{"compound": "spinel CoCr2O4", "space_group": "Fd-3m", "method": "r2SCAN+U", "spin moment of Co [μB]": 2.48, "spin moment of Cr [μB]": 2.45}
{"compound": "Co2TiGa", "space_group": "Fm-3m", "method": "B3LYP", "spin moment of Co [μB]": 1.50}
{"compound": "full-Heusler Co2TiSn", "experimental value": "ordered moment 1.03 μB (for Co, Moment per Co)", "method": "DFT-PBEsol", "spin moment of Co [μB]": 1.03, "spin moment of Ti [μB]": 0.01}
{"compound": "α-CoI2", "system": "at the r2SCAN+U+rVV10 geometry", "method": "r2SCAN with its own U and V", "spin moment of Co [μB]": 2.73}
{"compound": "Co2MnGe", "space_group": "No. 225", "experimental value": "ordered moment 0.93 μB (for Co, XMCD), ordered moment 3.6 μB (L21, for Mn)", "method": "vdW-DF-cx", "spin moment of Co [μB]": 1.03, "spin moment of Mn [μB]": 2.94}
{"compound": "calcite-type CoCO3", "method": "HSE06+D3", "remark": "D3 may have made this false", "spin moment of Co [μB]": 2.65}
{"compound": "Co2FeSi", "space_group": "Fm-3m", "experimental value": "ordered moment 1.2 μB (L2_1 full Heusler, for Co, 300 K, XMCD at L2), ordered moment 2.6 μB (L2_1 full Heusler, for Fe, 300 K, XMCD at L2)", "method": "rVV10", "spin moment of Co [μB]": 1.35, "spin moment of Fe [μB]": 2.72}
{"compound": "alpha-Co", "space_group": "No. 194", "experimental value": "ordered moment 1.71 μB (powder, for Co)", "method": "DFT (LDA)", "spin moment of Co [μB]": 1.56}
{"compound": "Heusler Co2MnSi", "experimental value": "ordered moment 0.75 μB (Heusler, for Co), ordered moment 3.6 μB (L21, for Mn)", "method": "BLYP", "spin moment of Co [μB]": 1.06, "spin moment of Mn [μB]": 2.94}
{"compound": "CoNb2O6", "space_group": "Pbcn", "method": "PBE+U", "spin moment of Co [μB]": 2.58}
{"compound": "trirutile CoSb2O6", "experimental value": "ordered moment 3.3 μB (for Co, give or take 0.2, extrapolated to 0 K, by neutron diffraction)", "method": "BLYP", "spin moment of Co [μB]": 2.50}
{"compound": "CoBr2", "space_group": "No. 164", "system": "at the r2SCAN+U+rVV10 geometry", "experimental value": "ordered moment 2.8 μB (for Co, neutron diffraction)", "method": "r2SCAN with its own U and V", "spin moment of Co [μB]": 2.75}
{"compound": "trirutile CoTa2O6", "method": "DFT-HSE06", "spin moment of Co [μB]": 2.64}
{"compound": "inverse spinel CoGa2O4", "space_group": "No. 74", "method": "DFT-PBEsol", "spin moment of Co [μB]": 2.41}
{"compound": "Co2TiSi", "space_group": "Fm-3m", "method": "vdW-DF2", "spin moment of Co [μB]": 1.03, "spin moment of Ti [μB]": 0.01}
{"compound": "LuCoC2", "space_group": "No. 38", "method": "DFT-r2SCAN", "spin moment of Co [μB]": 0.00}
{"compound": "spinel Co3S4", "method": "r2SCAN+rVV10", "spin moment of Co [μB]": 1.95}
{"compound": "Co2Al5", "space_group": "No. 194", "method": "BEEF-vdW", "spin moment of Co [μB]": 0.00}
{"compound": "YCo3B2", "space_group": "P6/mmm", "method": "DFT-r2SCAN", "spin moment of Co [μB]": 0.63}
{"compound": "rock-salt CoO", "space_group": "Fm-3m", "experimental value": "ordered moment 3.8 μB (for Co, bulk)", "method": "DFT-PBE", "spin moment of Co [μB]": 2.34}
{"compound": "brownmillerite Sr2Co2O5", "space_group": "No. 46", "experimental value": "ordered moment 3.12 μB (for Co, give or take 0.13, the larger of two, on the octahedral site, at 10 K, by neutron diffraction, on a powder)", "method": "optB86b-vdW", "spin moment of Co [μB]": 2.45, "spin moment of O [μB]": 0.35}
{"compound": "CoPS3", "space_group": "No. 12", "experimental value": "ordered moment 3.36 μB (for Co, at 4 K, by neutron diffraction, on a single crystal)", "method": "revPBE", "remark": "it relaxed far from the starting structure", "spin moment of Co [μB]": 0.90}
{"compound": "CoGa3", "space_group": "No. 136", "method": "RPBE", "spin moment of Co [μB]": 0.00}
{"compound": "CdCl2-type CoCl2", "space_group": "R-3m", "experimental value": "ordered moment 3.1 μB (rhombohedral, for Co, neutron diffraction)", "method": "PBE+D3", "remark": "D3 may have made this false", "spin moment of Co [μB]": 2.49}